First-principles data

HSE06@PBE predicts that cubic NaSrHfNbO₆ (space group F-43m) has a theoretical smallest direct gap of 4.416 eV.
DFT-HSE06 predicts that hexagonal ZnGa₂SiO₆ (space group P-6m2) has a theoretical smallest direct gap of 0.311 eV.
CAM-B3LYP gives tetragonal Tl₂TaSBr₅ (space group I4mm) a theoretical smallest direct gap of 5.617 eV.
LAK gives tetragonal GeZrO₃ (space group P4mm) a theoretical smallest direct gap of 2.705 eV.
SCAN+rVV10 predicts that NaZn4As3 (space group R-3m) (remark: doubtful: the gap is so narrow that the bands may be crossed or inverted) has a theoretical smallest direct gap of 0.137 eV.
When unstrained HgTe (F-43m) is measured, the band gap is 0 eV (a semimetal, at an unstated temperature). DFT-r2SCAN gives trigonal mercuric telluride (space group P3₂21) (ε_[0001] = -1.2%, uniaxial) a theoretical smallest direct gap of 1.025 eV.
HISS gives C10H6Ga2F4N4 (space group C2/m) (+3% uniaxial strain along [001], other dimensions held) a theoretical smallest direct gap of 5.514 eV.
GLLB-SC predicts that trigonal MgCdZn₄Se₆ (space group P3m1) (ε_[1-100] = -1.5%, uniaxial) has a theoretical smallest direct gap of 1.822 eV.
DFT-PBEsol predicts that a two-dimensional crystal of SnGeS₃ (ε_biax = +2% in plane) has a theoretical smallest direct gap of 1.711 eV.
PBE0 gives hexagonal arsenic pentachloride (space group P6₃/mmc) (in the unit cell of SbCl₅) a theoretical smallest direct gap of 3.635 eV.
Experiment gives CaSe (NaCl type, Fm-3m) a smallest direct gap of 4.9 eV (single crystal, 2 K, direct gap at X point). DFT-HSE06 predicts that hexagonal calcium selenide (space group P6₃/mmc) has a theoretical smallest direct gap of 2.671 eV.
DFT-PBEsol gives MgZn7S8 (space group I-42m) a theoretical smallest direct gap of 2.205 eV.
DFT-HSE06 gives cubic strontium peroxide (space group Pa-3) a theoretical smallest direct gap of 5.217 eV and a hole mass (harmonic mean over directions) of 1.624 m_e.
rev-vdW-DF2 predicts that trigonal GST-147 (+4.5% shear deformation between [0001] and [1-100]) (remark: doubtful: the gap is so narrow that the bands may be crossed or inverted) has a theoretical smallest direct gap of 0.066 eV.
PBEsol0 gives tetragonal RbLiZnS₂ (space group I-4m2) a theoretical smallest direct gap of 4.394 eV.
DFT-PBEsol gives tetragonal BeCu₂TiSe₄ (space group I-42m) a theoretical smallest direct gap of 0.792 eV.
HSE06+D3 gives monoclinic CCl₃F₃Si (space group C2/m) a theoretical smallest direct gap of 7.924 eV.
GW (G0W0 from HSE06) predicts that MgHg2Zn3Te6 (space group Pmm2) (at 2 GPa) has a theoretical smallest direct gap of 1.813 eV.
DFT-HSE06 predicts that monoclinic Ga₄NP₂As (space group Cm) (ε_[001] = +3%, uniaxial) has a theoretical smallest direct gap of 0.228 eV.
DFT-HSE06 gives tetragonal CsHI₂ (space group I4/mcm) (ε_[100] = -0.5%, uniaxial) a theoretical smallest direct gap of 4.844 eV, a hole mass (harmonic mean over directions) of 0.984 m_e, an energy relative to the unstrained cell of 0.030 meV/atom and a uniaxial stress, positive in tension of -0.044 GPa.
DFT-HSE06 predicts that tetragonal Rb₄WO₅ (space group I4) has a theoretical smallest direct gap of 4.263 eV.
HSE06+D3 gives rhombohedral CAl₄Cl₆O (space group R3m) (pressure: 2 GPa) a theoretical smallest direct gap of 3.295 eV.
When Ca3GeO (Imma) is measured, the band gap is 0.8 eV (powder, diffuse reflectance). DFT (LDA) predicts that orthorhombic Ca₃GeO (space group Imma) (remark: doubtful: the gap is so narrow that the bands may be crossed or inverted) has a theoretical smallest direct gap of 0.031 eV.
DFT-HSE06 predicts that orthorhombic CsGaTe₂ (space group Ama2) has a theoretical smallest direct gap of 2.338 eV.
When unstrained SrNb2O6 (P21/c) is measured, the band gap is 4.18 eV (powder, UV-vis diffuse reflectance absorption edge). DD-r2SCANH predicts that trigonal strontium metaniobate (space group P-31m) (-1.6% biaxial strain parallel to (0001)) has a theoretical smallest direct gap of 6.373 eV.
DFT-HSE06 gives cubic Cs₂PdF₆ (space group Fm-3m) a theoretical smallest direct gap of 4.759 eV, a shear modulus (Hill average) of 6.46 GPa, a Young's modulus (Hill average) of 16.99 GPa, an elastic constant C11 of 24.24 GPa, an elastic constant C12 of 10.78 GPa and an elastic constant C44 of 6.29 GPa.
DD-r2SCANH predicts that tetragonal Mg₄SiGe₃N₈ (space group P-4) has a theoretical smallest direct gap of 5.131 eV.
mBJ gives rhombohedral SrMg₂Sb₂O₈ (space group R-3) a theoretical smallest direct gap of 4.163 eV.
DFT (LDA) gives C3H6N8 (space group P-1) (at 1 GPa) a theoretical smallest direct gap of 4.015 eV.
DFT-HSE06 gives rhombohedral Mg₃Zn₂STe₄ (space group R3m) a theoretical smallest direct gap of 1.667 eV and a hole mass (harmonic mean over directions) of 0.381 m_e.
HSE06@PBE predicts that orthorhombic cesium lead tribromide (space group Amm2) has a theoretical smallest direct gap of 2.239 eV.
r2SCAN50 predicts that tetragonal magnesium acetylide (space group P4₂/mnm) (-0.75% biaxial strain parallel to (110)) has a theoretical smallest direct gap of 6.548 eV.